Q: What does r²SCAN+U fit to orders, Monte Carlo give for CrOF₃ (space group P4₁, No. 76)?
A: The Curie point from a fit to magnetic orderings is 16 K.

Q: What does HSE give for Ra3Bi2O6 (space group I4/mmm)?
A: The theoretical minimum direct band gap is 1.86 eV.

Task: estimate the r²SCAN result for a B20 RuGe(221) slab (remark: may be polar).
Answer: E_surf 1.9 J/m^2

Task: estimate the r²SCAN result for TiCr₂O₅ (space group Cmcm, No. 63) (remark: the magnetic order is undecided).
Answer: maximum on-site magnetic moment 2.37 Bohr magnetons, magnetisation μ0M 0.80 T and energy gain of the FM state over the most stable alternative spin configuration 1 meV per magnetic atom

Task: estimate the r²SCAN+rVV10 result for a PtPb₂O₄(100) slab (space group Pbam, No. 55).
Answer: E_surf 0.6 J/m^2

Task: estimate the r²SCAN result for RuLu₂ (space group I4/mcm, No. 140).
Answer: theoretical density 11.16 g/cm3, energy relative to competing phases 26 meV atom⁻¹, cohesive energy 5.40 eV per atom and density of states at the Fermi energy 0.49 per eV per atom

Task: estimate the r²SCAN+rVV10 result for NaCl-type CaSe.
Answer: incompressibility 54 GPa
As measured, it has a bulk modulus of 51 GPa (equation of state).

Q: What does r²SCAN give for an UNaO₃(010) slab (space group Pnma, No. 62)?
A: The E_surf is 1.1 J/m^2.

Q: What does r²SCAN give for a murdochite-type MnNi₆O₈(210) slab?
A: The E_surf is 1.7 J/m^2.

Q: What does r²SCAN give for MgTh₃C (space group Pm3̄m, No. 221)?
A: The heat of formation is -0.2 eV per atom.

Q: What does r²SCAN give for GaZn₂AgS₄ (space group Pmn2₁, No. 31)?
A: The heat of formation is -0.8 eV per atom.

Q: What does r²SCAN+rVV10 give for MnGe₂Se₄ (space group R3̄m, No. 166)?
A: The incompressibility is 42 GPa.

Q: What does r²SCAN give for a Ta₂ZrC₃(101̄2) slab (space group P3̄m1, No. 164)?
A: The work function is 3.4 eV.

Task: estimate the r²SCAN result for Tc₂Ge (space group I4/mmm, No. 139).
Answer: V/N 14 Å³ per atom

Task: estimate the r²SCAN result for Rh₃Fe (space group P6₃/mmc, No. 194).
Answer: magnetization M 0.0 μB per atom

Task: estimate the r²SCAN+rVV10 result for ordered In₀.₂₅Al₀.₇₅Sb (space group P4̄3m, No. 215).
Answer: theoretical density 4.66 g/cm3, energy relative to competing phases 6 meV atom⁻¹ and cohesive energy 3.36 eV per atom

Q: What does r²SCAN give for a Nb₃N₂(112̄3) slab (space group R3̄c, No. 167)?
A: The work function is 3.9 eV.

Task: estimate the r²SCAN result for Ti₃Se₄ (space group Cmm2, No. 35).
Answer: V/N 21 Å³ per atom

Q: What does r²SCAN give for ordered Sr₀.₅Ca₀.₅TiO₃ (space group Cmcm, No. 63)?
A: The shear modulus μ is 110 GPa and the modulus of elasticity in tension is 276 GPa.

Task: estimate the r²SCAN result for the (22-1) surface of Fe6GeB2 (space group C2/m).
Answer: work function 4.8 eV

Q: What does r²SCAN give for Pd₈Mg (space group I4/mmm, No. 139)?
A: The shear modulus μ is 53 GPa and the modulus of elasticity in tension is 143 GPa.

Task: estimate the r²SCAN result for Sn₂Ga₆Co (space group Amm2, No. 38) (spin-paired calculation).
Answer: heat of formation 0.0 eV per atom

Q: What does r²SCAN give for Rb3Ir2H9 (space group P63/mmc)?
A: The shear modulus μ is 9 GPa and the modulus of elasticity in tension is 24 GPa.

Task: estimate the r²SCAN result for Ag3Au3In (space group P63/m).
Answer: incompressibility 117 GPa

Task: estimate the r²SCAN+rVV10 result for InMg₂CuSe₄ (space group I4̄2m, No. 121).
Answer: V/N 25 Å³ per atom

Task: estimate the the RPA on a reaction (on r²SCAN's orbitals, with some energies from r²SCAN+rVV10) result for MgNa₂H₄ (space group I4/mmm, No. 139) (remark: from its rivals).
Answer: average E_des for full H₂ desorption at the RPA level 1.15 eV per molecule

Q: What does the RPA on a reaction (on r²SCAN's orbitals) give for BiRh₃Mg₂ (space group P3̄m1, No. 164)?
A: The RPA reaction energy for releasing solid Mg is 1.08 eV per Mg atom.

Task: estimate the r²SCAN+U result for Sc7V9O24 (space group P1).
Answer: V/N 11 Å³ per atom

Q: What does HSEsol give for SnBeAg₂Te₄ (space group I4̄2m, No. 121)?
A: The V/N is 29 Å³ per atom.

Q: What does HSEsol give for CuZr₂Sb₃ (space group P4̄m2, No. 115)?
A: The theoretical density is 7.91 g/cm3 and the energy relative to competing phases is 69 meV atom⁻¹.

Task: estimate the r²SCAN result for Fe₂MnB₄ (space group Immm, No. 71).
Answer: shear modulus μ 170 GPa and modulus of elasticity in tension 411 GPa

Q: What does HSE give for double perovskite Ba2MnWO6 (space group Fm-3m)?
A: The theoretical Eg is 3.3 eV.